In2Sc2YN5 in R-3m, rhombohedral (-0.75% equibiaxial strain in (0001)) was studied in PBEsol, where its average volume per atom equals 12.2 Å3/atom.

Within PET-OMAD-S (machine-learned potential), MgSnPBi in I212121 is found to have an average volume per atom of 29.7 Å3/atom.

Measurements on Sn (I4/mmm) find a volume of 29.51 Å³/atom (diffraction). bct Sn in I4/mmm, tetragonal was studied in vdW-DF3-opt1, where its average volume per atom equals 26.6 Å3/atom.

Cd2MgS2Se in Imm2, orthorhombic was studied in HSE06, where its average volume per atom equals 25.7 Å3/atom.

Within vdW-DF-C09, cubic CdO2 in Pa-3, cubic (-3.6% equibiaxial strain in (110)) is found to have an average volume per atom of 12.2 Å3/atom.

Within HSE06, L21 AlNi2Ta (-0.5% equibiaxial strain in (001)) is found to have an average volume per atom of 13.0 Å3/atom.

Al2Au2Y in I4/mmm, tetragonal was studied in r2SCAN+SOC, where its average volume per atom equals 19.5 Å3/atom.

Within r2SCAN, Zr2PdN in R-3m is found to have an average volume per atom of 15.8 Å3/atom.

Within MACE-MPA-0 (machine-learned potential), Al2Ga2In2Sb5As in P1, triclinic is found to have an average volume per atom of 30.6 Å3/atom.

Within MACE-MPA-0 (machine-learned potential), SnAgLu in P6_3mc, hexagonal is found to have an average volume per atom of 23.0 Å3/atom.

Ca4SbTe2Cl in I4/mmm, tetragonal was studied in HSE06, where its average volume per atom equals 31.4 Å3/atom.

Mo2RhPt in P4/mmm was studied in r2SCAN, where its average volume per atom equals 14.9 Å3/atom.

In the lab, unstrained CuGeO3 (Pmma) shows a volume of 11.95 Å³/atom (diffraction). Within HSE06+D3(BJ), orthorhombic CuGeO3 in Pmma, orthorhombic (+0.5% equibiaxial strain in (001)) (remark: not the ground state) is found to have an average volume per atom of 11.8 Å3/atom.

Within OFR2, AlNi2Mg in Fm-3m, cubic is found to have an average volume per atom of 12.4 Å3/atom.

Y2O2Te in I4/mmm (-1.6% biaxial strain in the (110) plane) was studied in r2SCAN, where its average volume per atom equals 18.7 Å3/atom.

CaAl2La in Fm-3m was studied in r2SCAN, where its average volume per atom equals 26.6 Å3/atom.

ZrCu2S3 in C2/m, monoclinic was studied in AM05, where its average volume per atom equals 18.3 Å3/atom.

Within rSCAN, Zr2RuSi2 in P4/mbm is found to have an average volume per atom of 16.6 Å3/atom.

CaSn2Te3 in Immm was studied in r2SCAN, where its average volume per atom equals 32.7 Å3/atom.

Within SCAN+rVV10, InFrO2 in I-42d, tetragonal (uniaxially strained by +1% along [100]) is found to have an average volume per atom of 21.4 Å3/atom.

Within r2SCAN, WVSb4 in Cm, monoclinic is found to have an average volume per atom of 21.2 Å3/atom.

Within rMS-RPBEl, chalcopyrite SnZnP2 is found to have an average volume per atom of 23.0 Å3/atom.

Within r2SCAN, Al4Ga2PNAs4 in Cm, monoclinic is found to have an average volume per atom of 20.0 Å3/atom.

Al4NbTa in F-43m, cubic was studied in r2SCAN, where its average volume per atom equals 15.6 Å3/atom.

Within PBEsol, KAlS2 in I-4m2 is found to have an average volume per atom of 22.2 Å3/atom.

In experiments on SiO2 (P3221) at ambient pressure, the volume is 12.56 Å³/atom (diffraction). pyrite-type SiO2 in Pa-3 (at 6 GPa) was studied in non-SCC DFTB (tight binding), where its average volume per atom equals 6.9 Å3/atom.

Al2Cd2S2Se3 in P-3m1, trigonal was studied in PBEsol+D3(BJ), where its average volume per atom equals 22.1 Å3/atom.

Within PBEsol, Zn2Cu2MgSr in P-3m1, trigonal is found to have an average volume per atom of 18.9 Å3/atom.

Within HSE06, Mg3Cd2S2Te3 in R3m, rhombohedral is found to have an average volume per atom of 30.0 Å3/atom.

RbKAuAs in P21/m was studied in PBEsol, where its average volume per atom equals 30.3 Å3/atom.

Within r2SCAN+D3(BJ)+SOC, Rh2BaSb2 in I4/mmm, tetragonal is found to have an average volume per atom of 24.5 Å3/atom.

Within HISS+SOC, Zr3Sc in P-6m2, hexagonal is found to have an average volume per atom of 24.1 Å3/atom.